* HfZr2TiO8 (Cmmm): DFT-r2SCAN length of lattice vector a 6.757 Å, b 6.790 Å, lattice constant c 6.352 Å, mass density 6.118 g/cm³, average nearest-neighbor distance 2.022 Å
* Ba5Sb2OTe (P4/mmm): DFT-r2SCAN length of lattice vector a 5.222 Å, lattice constant c 12.80 Å, mass density 5.107 g/cm³, average nearest-neighbor distance 3.148 Å
* Pd5Ag3 (Cmmm), +1.6% uniaxial strain along [010]: DFT-r2SCAN length of lattice vector a 7.820 Å, b 8.217 Å, lattice constant c 3.927 Å, mass density 11.26 g/cm³, average nearest-neighbor distance 2.770 Å, d_min(Ag–first shell) 2.765 Å
* CdZn4S2Te3 (R3m), +1.6% biaxial strain in the (10-10) plane: DFT-HSE06 length of lattice vector a 4.193 Å, lattice constant c 52.32 Å, mass density 5.063 g/cm³, average nearest-neighbor distance 2.502 Å, d_min(S–first shell) 2.357 Å, longest S bond length in the first coordination shell 2.587 Å
* LiAlSn2O6 (R3): DFT-r2SCAN length of lattice vector a 5.120 Å, lattice constant c 13.96 Å, mass density 5.777 g/cm³, average nearest-neighbor distance 1.940 Å
* iron diboride (Pnma), at 20 GPa: DFT-r2SCAN length of lattice vector a 4.699 Å, b 4.704 Å, lattice constant c 3.637 Å, mass density 6.399 g/cm³, average nearest-neighbor distance 1.802 Å, d_min(B–first shell) 1.710 Å
* ordered Cd0.125Zn0.875O (P3m1): DFT-r2SCAN length of lattice vector a 3.265 Å, lattice constant c 21.32 Å, mass density 5.891 g/cm³, average nearest-neighbor distance 1.979 Å
* Hf6PtAl2 (P-62m), at 6 GPa: DFT-r2SCAN length of lattice vector a 7.813 Å, lattice constant c 3.285 Å, mass density 12.62 g/cm³, average nearest-neighbor distance 2.795 Å, d_min(Pt–first shell) 2.669 Å, longest Pt bond length in the first coordination shell 2.669 Å [lab value: Hf6PtAl2 (P-62m) at ambient pressure: a = 7.905, c = 3.344 Å (polycrystal, X-ray powder diffraction)]
* CaPtAl (P4/nmm): DFT-r2SCAN length of lattice vector a 4.228 Å, lattice constant c 7.040 Å, mass density 6.917 g/cm³, average nearest-neighbor distance 2.744 Å
* ordered Sn0.125Si0.875 (P3m1): DFT-r2SCAN length of lattice vector a 3.925 Å, lattice constant c 13.05 Å, mass density 3.007 g/cm³, average nearest-neighbor distance 2.388 Å, d_min(Sn–first shell) 2.500 Å, longest Sn bond length in the first coordination shell 2.597 Å
* Cd3SbClI2 (Pm): DFT-HSE06 length of lattice vector a 7.479 Å, b 4.726 Å, lattice constant c 7.813 Å, mass density 4.502 g/cm³, average nearest-neighbor distance 2.743 Å, lattice parameter β (conventional cell) 92.07 deg
* Co2NiGe2 (R3m), at 8 GPa: DFT-r2SCAN length of lattice vector a 3.842 Å, lattice constant c 13.24 Å, mass density 9.472 g/cm³, average nearest-neighbor distance 2.331 Å, d_min(Co–first shell) 2.307 Å, longest Co bond length in the first coordination shell 2.971 Å
* Sn2SiC (P3m1): DFT-r2SCAN length of lattice vector a 3.889 Å, lattice constant c 6.547 Å, mass density 5.373 g/cm³, average nearest-neighbor distance 2.314 Å, d_min(C–first shell) 2.214 Å, longest C bond length in the first coordination shell 2.334 Å
* ordered In0.25Al0.75As (R3m): DFT-r2SCAN length of lattice vector a 4.088 Å, lattice constant c 40.13 Å, mass density 4.250 g/cm³, average nearest-neighbor distance 2.473 Å
* Ti4MoWC4 (Pm), +1.5% biaxial strain in the (001) plane: DFT-r2SCAN length of lattice vector a 5.340 Å, b 3.083 Å, lattice constant c 7.417 Å, mass density 7.275 g/cm³, average nearest-neighbor distance 2.120 Å, d_min(Ti–first shell) 2.103 Å
* InGa3P3As (R3m): DFT-r2SCAN length of lattice vector a 3.962 Å, lattice constant c 39.17 Å, mass density 4.602 g/cm³, average nearest-neighbor distance 2.406 Å
* CdI2-type vanadium diiodide (P-3m1), +1.5% uniaxial strain along [1-100]: HSE06+D3 length of lattice vector a 4.145 Å, lattice constant c 6.842 Å, mass density 5.018 g/cm³, average nearest-neighbor distance 2.853 Å, d_min(V–first shell) 2.853 Å, longest V bond length in the first coordination shell 2.868 Å [lab value: unstrained VI2 (P-3m1): a = 4.06 Å; unstrained VI2 (hexagonal, P-3m1): density 5000 kg/m³]
* MgNiO2 (I41/amd), -1% biaxial strain in the (001) plane: DFT-HSE06 (remark: not the ground state) length of lattice vector a 4.153 Å, lattice constant c 8.422 Å, mass density 5.260 g/cm³, average nearest-neighbor distance 2.076 Å, d_min(Ni–first shell) 2.076 Å, longest Ni bond length in the first coordination shell 2.110 Å
* LiYRhSb (F-43m): DFT-r2SCAN length of lattice vector a 6.622 Å, mass density 7.332 g/cm³, average nearest-neighbor distance 2.867 Å
* In3Al2P3As2 (R3m), at 3 GPa: DFT-HSE06 length of lattice vector a 4.054 Å, lattice constant c 49.83 Å, mass density 4.505 g/cm³, average nearest-neighbor distance 2.453 Å, d_min(In–first shell) 2.501 Å, longest In bond length in the first coordination shell 2.589 Å
* Ba2SrO3 (Immm), +1.5% uniaxial strain along [010]: DFT-r2SCAN length of lattice vector a 3.800 Å, b 5.499 Å, lattice constant c 11.51 Å, mass density 5.665 g/cm³, average nearest-neighbor distance 2.647 Å, d_min(Ba–first shell) 2.692 Å
* WSnO4 (Pnna), +1.5% biaxial strain in the (001) plane: DFT-HSE06 length of lattice vector a 5.734 Å, b 11.88 Å, lattice constant c 4.979 Å, mass density 7.177 g/cm³, average nearest-neighbor distance 1.883 Å, d_min(Sn–first shell) 2.190 Å [lab value: WSnO4 (Pnna): a = 5.627, b = 11.649, c = 4.997 Å (diffraction, on the paper's own axes)]
* NaLiAu2F8 (C2/m), +2.4% biaxial strain in the (001) plane: DFT-HSE06 length of lattice vector a 9.557 Å, b 6.750 Å, lattice constant c 7.224 Å, mass density 5.224 g/cm³, average nearest-neighbor distance 1.946 Å, d_min(F–first shell) 1.911 Å
* YAlN2 (P3m1), +1.5% uniaxial strain along [1-100]: DFT-r2SCAN length of lattice vector a 3.500 Å, lattice constant c 5.450 Å, mass density 4.171 g/cm³, average nearest-neighbor distance 1.977 Å, d_min(Al–first shell) 1.849 Å, longest Al bond length in the first coordination shell 2.094 Å
* Zn2Cd3Se2Te3 (Imm2), at 2 GPa: DFT-r2SCAN length of lattice vector a 4.314 Å, b 4.337 Å, lattice constant c 30.79 Å, mass density 5.814 g/cm³, average nearest-neighbor distance 2.615 Å, ⟨d⟩ from the Zn site to its 4 NNs 2.588 Å
* Ba2N2F (C2/c), +1% biaxial strain in the (001) plane: DFT-r2SCAN length of lattice vector a 14.05 Å, b 4.222 Å, lattice constant c 6.996 Å, mass density 5.318 g/cm³, average nearest-neighbor distance 2.091 Å, d_min(N–first shell) 1.284 Å
* Ag2CdSiSeTe3 (Cm), -1.2% biaxial strain in the (100) plane: DFT-HSE06 length of lattice vector a 8.726 Å, b 8.712 Å, lattice constant c 7.515 Å, mass density 5.705 g/cm³, average nearest-neighbor distance 2.525 Å, d_min(Si–first shell) 2.293 Å
* HfSnO4 (C2/c), +1.5% biaxial strain in the (100) plane: DFT-r2SCAN length of lattice vector a 6.853 Å, b 10.71 Å, lattice constant c 5.122 Å, mass density 8.637 g/cm³, average nearest-neighbor distance 2.035 Å, d_min(O–first shell) 2.007 Å
* PdCu7 (Fm-3m): DFT-r2SCAN length of lattice vector a 7.258 Å, mass density 9.577 g/cm³, average nearest-neighbor distance 2.566 Å
* Cr2Co (Fd-3m), -1.5% biaxial strain in the (111) plane: DFT-r2SCAN length of lattice vector a 6.422 Å, mass density 8.176 g/cm³, average nearest-neighbor distance 2.385 Å, d_min(Cr–first shell) 2.249 Å, longest Cr bond length in the first coordination shell 2.292 Å, strain along the (111) plane normal 1.325 %
* V7Cr (I4/mmm): DFT-r2SCAN length of lattice vector a 4.181 Å, lattice constant c 11.88 Å, mass density 6.536 g/cm³, average nearest-neighbor distance 2.552 Å
* xenon (P63/mmc), at 3 GPa: HSE06+D3 length of lattice vector a 4.006 Å, lattice constant c 6.542 Å, mass density 4.796 g/cm³, average nearest-neighbor distance 4.006 Å, d_min(Xe–first shell) 4.006 Å, longest Xe bond length in the first coordination shell 4.006 Å [lab value: Xe (P63/mmc): a = 4.34 Å (film, 26 K); Xe (fcc, Fm-3m) at ambient pressure: density 3.77 g/cm³]